At the r2SCAN meta-GGA level, VMn3Se6 (R-3) ((0001)-plane biaxial strain: -0.8%) shows a net magnetization of 1.4 μ_B/atom.
According to MS0, Hf3IrAu2Al3 (P-62m) (at 8 GPa) has an average volume per atom of 17 Å3/atom.
At the TPSS level, NiCo3Si8 (Cmmm) (-2.4% biaxial strain parallel to (001), zero out-of-plane strain) shows an electronic DOS in a window of about ±0.4 eV centered on the Fermi energy of 0.260 states/eV per atom.
According to OFR2, Sc2GeAt2 (R-3m) (remark: doubtful: it includes the strain energy of another functional's geometry) has an enthalpy of formation of -1.2 eV per atom.
According to MEAM (force field), CuCo5 (Cmmm) (+2.25% biaxial strain parallel to (100), zero out-of-plane strain) has an energy relative to the unstrained structure of 13.11 meV atom⁻¹ and an average in-plane normal stress (+ tensile, − compressive) of 6.489 GPa.
According to r2SCAN+D3(BJ), C4H4S2 (P21) (remark: doubtful) has an electron effective mass of 5.29 m_e.
According to r2SCAN+rVV10, ZrPt3S8 (P-3m1) has a calculated minimum direct band gap of 1.083 eV.
At the HISS level, YI3 (P63/m) (on the lattice of NpI3) shows a calculated minimum direct band gap of 3.395 eV.
At the AM05 level, NaBa2Sr2B3N6 (Fmmm) (cell parameters taken from NaSr2Pb2B3N6) shows a reciprocal of the direction-averaged inverse hole effective mass of 0.722 m_e.
At the r2SCAN meta-GGA level, Rb2NaMnH6 (P-3m1) shows a net magnetization of 0.2 μ_B/atom.
At the SCAN level, ordered Sn0.25Ge0.75S0.25Se0.75 (I4mm) shows a calculated minimum direct band gap of 0.587 eV.
According to r2SCAN meta-GGA, PbGeTeO6 (P-6c2) (cell parameters taken from BaGeTeO6) has an electron effective mass of 0.38 m_e.
According to DFT (PBEsol), C15 LaNi2 (Fd-3m) has a frequency of the lowest Γ-point optical mode (negative values denote imaginary frequencies) of 104.1 cm-1.
According to r2SCAN meta-GGA, ordered AgCNTe0.75S0.25 (Pm) ((001)-plane biaxial strain: +3%) has a calculated minimum direct band gap of 1.949 eV.
At the r2SCAN+SOC level, VPt4Si5 (P3m1) ((0001)-plane biaxial strain: +2.4%) shows an electronic DOS in a window of about ±0.2 eV centered on the Fermi energy of 0.340 states/eV per atom, an energy relative to the unstrained structure of 17.71 meV atom⁻¹ and an average in-plane normal stress (+ tensile, − compressive) of 7.195 GPa.
At the r2SCAN meta-GGA level, GeSiO4 (Fdd2) (-1.5% uniaxial strain along [001]) (remark: doubtful) shows a reciprocal of the direction-averaged inverse hole effective mass of 3.606 m_e.
According to HSEsol, Ir3Co4 (R3m) (ε_[1-100] = +2%, uniaxial) has a net magnetization of 1.2 μ_B/atom.
At the rigid-ion Morse (force field) level, strontium calcium orthosilicate (Cmcm) (remark: doubtful: it relaxed to a cell whose proportions differ from the given one's by over 8%) shows a compression modulus of 148 GPa.
According to PET-OMat-S (machine-learned potential), Hf2NbGa2 (P4/mbm) (remark: without LO-TO splitting) has a highest phonon wavenumber at q = 0 (without LO–TO splitting) of 265 cm-1.
According to GFN1-xTB (tight binding), ordered GaP0.2As0.6Sb0.2 (Imm2) has an elastic-constant Debye temperature T_D of 275.3 K.
According to AM05, Fe7Co (R-3m) (remark: doubtful: it includes the strain energy of another functional's geometry) has an enthalpy of formation of 0.0 eV per atom.
According to DFT (PBEsol), ordered Zr0.5Ti0.5Pt5 (C2/m) has an enthalpy of formation of -0.7 eV per atom.
According to HSE12s, dicobalt boride (I4/mcm) (P = 7.5 GPa) (remark: doubtful: it relaxed to a cell whose proportions differ from the given one's by over 8%) has an average volume per atom of 9 Å3/atom. In the lab, Co2B (I4/mcm) at ambient pressure shows a volume of 8.85 Å³/atom (diffraction).
According to r2SCAN meta-GGA, ordered In0.2Al0.8P0.8Sb0.2 (Imm2) has a calculated density of 3.382 g/cm3, a mean NN distance of 2.430 Å, a cell parameter a of 4.008 Å, a unit-cell edge length b of 4.032 Å, a lattice parameter c of 28.46 Å and a ⟨d⟩ from the Sb site to its 4 NNs of 2.667 Å.